First-principles data

Measurements on Al2SiO5 (Pnnm) find a formation enthalpy of -2592 kJ/mol, or -3.358 eV/atom (298 K, NIST-JANAF thermochemical tables). According to HSE06 hybrid DFT, andalusite (Al₂SiO₅) has a heat of formation of -3.12 eV per atom.

According to r2SCAN meta-GGA, Hg₃ZnSe₃Te in Pm has a heat of formation of -0.35 eV per atom.